Nb4TaAs5 (C2/m) by MACE-MPA-0 (machine-learned potential) (remark: without LO-TO splitting) -> maximum zone-center phonon frequency (no LO-TO splitting) 227 1/cm
SrCaTi2O6 (Cmcm), +2% biaxial strain in the (001) plane by PW91 (remark: doubtful) -> reciprocal of the direction-averaged inverse hole effective mass 1.873 mₑ
B3P2Sb (Imm2) by MS2 -> theoretical electronic band gap 0.9 eV
TiZrN2I2 (Pmm2) by DFT (LDA) -> V/N 21 Å3/atom
CuMn3Sr2O6 (Fmmm) by PBE+U -> net magnetization 0.8 μB per atom
Mg3ZnO4 (Imm2), -1% uniaxial strain along [100] by DFT (PBEsol) -> reciprocal of the direction-averaged inverse hole effective mass 1.880 mₑ, E(ε) − E(0) 0.139 meV atom⁻¹, σ_uniaxial (tensile > 0) -0.820 GPa
SnCuO2 (P4mm), +3% strain applied along the [001] axis by PBE+D3(BJ) (remark: doubtful) -> unit-cell parameter c 4.181 Å
SnPbSc2O6 (R-3) by DFT (PBE) -> low-frequency dielectric constant 21
ZnMn (Pm-3m), under biaxial strain of +1% in the (110) plane by WC -> electronic DOS in a window of about ±0.2 eV centered on the Fermi energy 0.504 states/eV per atom, mean magnitude of the group velocity on the Fermi surface 2.910 10⁵ m/s, spin polarization ratio near the Fermi energy -31.53 %, largest local magnetic moment (spin contribution) 2.912 μ_B, E(ε) − E(0) 1.825 meV atom⁻¹, average in-plane stress (σxx + σyy)/2 (tensile > 0) 2.633 GPa [lab value: unstrained Mn0.50Zn0.50 (alloy, β1, CsCl type, Pm-3m): ordered moment = 3.4 μB (for Mn, canted, total Mn moment, neutron diffraction)]
Si4Ge3 (C2/m) by PW91 (remark: doubtful: it includes the strain energy of another functional's geometry) -> formation energy 0.4 eV atom⁻¹
Fe3Mn (Pmm2) by MEAM (force field) -> GH 44.58 GPa, polycrystalline Young's modulus (Hill) 122.5 GPa, Poisson's ratio (Hill) 0.374, speed of sound (longitudinal, polycrystalline) 5.333 km s⁻¹, S-wave velocity of the polycrystalline material 2.396 km s⁻¹, Debye temperature from elastic constants 352.5 K
AlVLa2O6 (P4/mmm) by PET-OMat-S (machine-learned potential) -> GH 88.99 GPa, polycrystalline Young's modulus (Hill) 228.0 GPa, C11 305.8 GPa, C12 115.8 GPa, C13 111.2 GPa, C33 276.4 GPa
GeSi2N4 (Imma), under biaxial strain of +1.6% in the (001) plane by SevenNet-0 (machine-learned potential) (remark: without LO-TO splitting) -> maximum zone-center phonon frequency (no LO-TO splitting) 869 1/cm
Ga3In2N5 (R3m), applied [1-100]–[11-20] shear of +4.5% by DFT (PBEsol) (remark: doubtful: the gap is so narrow that the bands may be crossed or inverted) -> theoretical minimum direct band gap 0.057 eV [lab value: Ga3In2N5 (alloy, P63mc): band gap = 2.05 eV (film, optical transmission)]
Sr4ZrTi3O12 (Pmmm), +0.5% biaxial strain in the (010) plane by DFT (r2SCAN) -> a-axis length 4.013 Å, cell length b 5.591 Å, unit-cell parameter c 11.28 Å, crystallographic density Dx 5.100 g/cm^3, nearest-neighbor distance averaged over all atoms 2.117 Å, shortest bond length from Zr to its first coordination sphere 2.007 Å
CrN (P-6m2) by DFT (PBEsol) -> electronic DOS in a window of about ±0.2 eV centered on the Fermi energy 0.669 states/eV per atom, mean magnitude of the group velocity on the Fermi surface 3.456 10⁵ m/s
FeO (R-3m) by DFT (PBEsol) -> crystallographic density Dx 6.457 g/cm^3, nearest-neighbor distance averaged over all atoms 2.113 Å, a-axis length 2.801 Å, mean bond length between the Fe site and its 6 nearest neighbours 2.113 Å [lab value: a = 3.038, c = 7.559 Å (8 K, diffraction); FeO (cubic, Fm-3m): density = 5700 kg/m³ (298 K)]
inverse spinel Ga2MgO4 (Imma) by DFT (PBEsol) (remark: doubtful: the differences between the cells may be largely numerical noise or rounding) -> reciprocal of the direction-averaged inverse hole effective mass 0.855 mₑ
tetragonal PbTiO3 (P4mm), -1% biaxial strain in the (001) plane by DFT (PBEsol) -> E(ε) − E(0) 0.555 meV atom⁻¹, average in-plane stress (σxx + σyy)/2 (tensile > 0) -0.935 GPa
MgCl2 (P63/mmc) by DFT (PBEsol) -> V/N 26 Å3/atom [lab value: MgCl2 (P-3m1): volume = 22.68 Å³/atom (diffraction)]
MgCdZnSe3 (P3m1) by MACE-MPA-0 (machine-learned potential) -> compression modulus 64 GPa
Si6C5 (C2/m) by MACE-MPA-0 (machine-learned potential) -> V/N 10 Å3/atom
SnSi6C3 (Cm) by DFT (PBEsol) -> V/N 14 Å3/atom
Ni4GeSi3 (Pm), +2% uniaxial strain along [010] by DFT (PBEsol) -> V/N 12 Å3/atom